{"compound": "AgCsSiAs2", "space_group": "No. 67", "method": "r²SCAN", "net moment [μB/atom]": 0.00}
{"compound": "ThCCl", "space_group": "No. 12", "method": "HSE06+D3", "theoretical band gap [eV]": 0.00}
{"compound": "PaCI3", "space_group": "C2/m", "method": "r2SCAN+rVV10", "density [g/cm³]": 6.31, "cohesive energy [eV/atom]": 4.45, "states at Fermi level [per eV per atom]": 0.226}
{"compound": "La2Cs3Cl9", "space_group": "No. 164", "method": "r2SCAN+rVV10", "density [g/cm³]": 3.40, "energy above competing phases [meV/atom]": 85, "cohesive energy [eV/atom]": 4.21}
{"compound": "CuYBaTe3", "space_group": "No. 63", "method": "r2SCAN+rVV10", "net moment [μB/atom]": 0.00}
{"compound": "GeO2", "space_group": "No. 164", "method": "r2SCAN+U+rVV10", "net moment [μB/atom]": 0.00}
{"compound": "cubic CaZrO3", "space_group": "Pm-3m", "method": "r²SCAN", "volume [Å³/atom]": 13.9, "experiment": "volume = 12.99 Å³/atom (diffraction)"}
{"compound": "BaCa2FeTe4Br", "space_group": "I4/mcm", "method": "PBE", "largest atomic moment [μB]": 3.29, "magnetisation [T]": 0.00, "lead of parallel spins over the best other order [meV per magnetic atom]": -115.2}
{"compound": "PtNiHf2", "space_group": "No. 26", "method": "r²SCAN", "net moment [μB/atom]": 0.00}
{"compound": "H2O2", "space_group": "No. 92", "method": "r2SCAN+rVV10", "volume [Å³/atom]": 7.3, "experiment": "volume = 8.24 Å³/atom (diffraction)"}
{"compound": "ZrThN2Se", "space_group": "No. 156", "method": "r²SCAN", "net moment [μB/atom]": 0.00}
{"compound": "K2PtI6", "space_group": "P4/mnc", "method": "r2SCAN+rVV10", "volume [Å³/atom]": 37.0, "experiment": "volume = 37.90 Å³/atom (diffraction)"}
{"compound": "Ca2B6O11", "space_group": "No. 5", "method": "PBE", "volume [Å³/atom]": 10.5}
{"compound": "O3-CrNaO2", "system": "double counting: following, kelvin: 600", "method": "PBEsol+DMFT at 600 K", "magnetic ions' share of the states at the poorer edge of the gap by DMFT, taken as 0 if there is no gap or a wide band sets it [%]": 81, "mean lasting moment of the Cr atoms by DMFT [μB]": 2.9}
{"compound": "VOsBiNa3O8", "space_group": "No. 1", "method": "r²SCAN", "energy of formation [eV/atom]": -1.81}
{"compound": "TaBiO4", "space_group": "No. 15", "method": "r²SCAN", "volume [Å³/atom]": 13.2, "experiment": "TaBiO4 (Pnna): volume = 13.72 Å³/atom (diffraction)"}
{"compound": "AgKCsF6", "space_group": "No. 8", "method": "r²SCAN", "theoretical band gap [eV]": 0.73}
{"compound": "Be2Ir", "space_group": "No. 63", "system": "compare: elements", "method": "RPBE", "volume in RPBE [Å³ per atom]": 10.35, "formation energy in RPBE [eV per atom]": -0.578}
{"compound": "IrLuC", "space_group": "No. 198", "method": "PBE", "density [g/cm³]": 14.18, "energy above competing phases [meV/atom]": 179, "cohesive energy [eV/atom]": 6.87, "states at Fermi level [per eV per atom]": 0.31}
{"compound": "MgNiMn3O8", "space_group": "Cm", "method": "PBE", "energy of formation [eV/atom]": -1.71}
{"compound": "WKF7", "space_group": "No. 160", "method": "PBE", "density [g/cm³]": 3.18, "cohesive energy [eV/atom]": 4.71}
{"compound": "Cs2TlF5", "space_group": "Immm", "method": "HSE06", "theoretical least direct gap [eV]": 5.27}
{"compound": "LiGdTi2O6", "space_group": "Pmc21", "method": "r2SCAN+U", "energy of formation [eV/atom]": -3.35}
{"compound": "antifluorite Rb2Te", "space_group": "No. 225", "method": "HSE06", "theoretical band gap [eV]": 2.71, "experiment": "Rb2Te (phase not stated): band gap = 3.3 eV"}